Compound & Space group & Case & Theory & Remark & Result & measured \\
\hline
hexagonal germanium carbide & P$\bar{6}$m2, no. 187 & -3% biaxial strain in the (0001) plane & DFT-PBEsol & - & cell volume per atom 11.4 Å^3/atom & - \\
orthorhombic LaSi$_{3}$ & Pmmn, no. 59 & - & vdW-DF-C09 & doubtful: it includes the strain energy of another functional's geometry & E$_{form}$ -0.35 eV/atom & - \\
trigonal HfPt$_{2}$Se$_{3}$Te$_{3}$ & P3m1, no. 156 & - & r²SCAN+D3(BJ) & - & E$_{form}$ -0.60 eV/atom & - \\
trigonal Sc$_{2}$GaAl$_{3}$P$_{6}$ & P31m, no. 157 & - & DFT-r2SCAN & - & E$_{form}$ -0.79 eV/atom & - \\
tetragonal Fe$_{7}$Ga & I4/mmm, no. 139 & -1.5% biaxial strain in the (110) plane & PBEsol+SOC & - & net spin moment 2.03 Bohr magnetons per atom & - \\
CdBeSSe & P-4m2 & - & DFT-r2SCAN & - & E$_{form}$ -0.85 eV/atom & - \\
tetragonal Pt$_{5}$ZnSe & P4/mmm, no. 123 & - & DFT-HSE06 & - & cell volume per atom 15.8 Å^3/atom & - \\
hexagonal RbZnAs & P$\bar{6}$m2, no. 187 & - & DFT-r2SCAN & - & direction-averaged hole mass m$_{h}$ (harmonic mean) 0.182 m0 & - \\
Ga2Se2Te & I41md & -4.5% biaxial strain in the (110) plane & TPSS & - & strain energy 15.73 meV per atom; mean biaxial stress (tension positive) -1.942 GPa & - \\
tetragonal AgMnSe$_{2}$ & I$\bar{4}$2d, no. 122 & - & DFT-PBEsol & not the ground state & net spin moment 0.00 Bohr magnetons per atom & - \\
cubic strontium disilicide & P4$_{3}$32, no. 212 & - & DFT-r2SCAN & - & E$_{form}$ -0.42 eV/atom & SrSi2 (I41/amd): formation enthalpy = -120.9 kJ/mol (298 K, Knudsen effusion mass spectrometry and weight loss) \\
1T-TiSe2 & P-3m1 & -2.4% uniaxial strain along [1-100] & HSE12s & - & calculated VBM–CBM gap 0.00 eV & unstrained TiSe2 (P-3m1): band gap = 0.07 eV \\
CuHf3N4 & Pm-3m & - & DFT-r2SCAN & - & EPC constant λ 0.420; electron mean free path (EMFP) at 300 K 6.670 nm & - \\
rhombohedral B$_{2}$NSb & R3m, no. 160 & - & DFT (LDA) & - & DOS near E$_{F}$ (about ±0.2 eV) 0.166 states/eV per atom & - \\
rhombohedral Zr$_{2}$PdN & R3m, no. 160 & - & DFT-PBEsol & - & E$_{form}$ -1.18 eV/atom & - \\
tetragonal Y$_{3}$Fe$_{2}$Zn & P4/mmm, no. 123 & - & MACE-MPA-0 (machine-learned potential) & doubtful: it relaxed to a cell whose proportions differ from the given one's by over 8% & G$_{Hill}$ 32.52 GPa; Hill-averaged Young's modulus 79.68 GPa; elastic stiffness coefficient c$_{11}$ 94.24 GPa; elastic stiffness coefficient c$_{12}$ 18.46 GPa; elastic stiffness coefficient c$_{13}$ 29.73 GPa; elastic stiffness coefficient c$_{33}$ 90.65 GPa & - \\
RuNi2Ge3 & P4/mmm & - & DFT-PBEsol & - & elastic stiffness coefficient c$_{33}$ 242.6 GPa; elastic stiffness coefficient c$_{44}$ 28.91 GPa; isotropic Poisson ratio (VRH) 0.398; longitudinal acoustic velocity (polycrystalline average) 4.993 km/s; aggregate shear-wave velocity V$_{S}$ 2.058 km/s; elastic Debye temperature θ$_{D}$ 295.9 K & - \\
palmierite-type Ba$_{3}$P$_{2}$O$_{8}$ & - & - & DFT-PBEsol & - & frequency of the lowest Γ-point optical mode (negative values denote imaginary frequencies) 59.58 cm⁻¹; mean clamped-ion dielectric constant 3.384; n$_{∞}$ (orientational average) 1.839; optical birefringence (extraordinary minus ordinary) -0.004 & refractive index = 1.514 (at 589 nm, least principal value) \\
monoclinic SnZrPb$_{2}$O$_{7}$ & C2, no. 5 & - & DFT-HSE06 & - & calculated direct gap E$_{g}$,dir 1.949 eV & - \\
GeTa2C2Sn & I-4m2 & - & HISS & - & frequency of the lowest Γ-point optical mode (negative values denote imaginary frequencies) -94.00 cm⁻¹ & - \\
rhombohedral In$_{6}$NP$_{4}$As & R3, no. 146 & -1% biaxial strain in the (0001) plane & DFT-r2SCAN & - & cell volume per atom 23.7 Å^3/atom & - \\
rhombohedral Rb$_{4}$KH$_{5}$ & R$\bar{3}$m, no. 166 & - & DFT-PBEsol & - & static dielectric constant ε$_{0}$ 8.4 & - \\
orthorhombic Mg$_{3}$Zn$_{2}$Se$_{2}$Te$_{3}$ & Imm2, no. 44 & - & DFT-HSE06 & doubtful & direction-averaged hole mass m$_{h}$ (harmonic mean) 0.431 m0 & - \\
Rb2Ca2H4ClF & I4/mmm & - & rVV10 & - & bulk modulus 32 GPa & - \\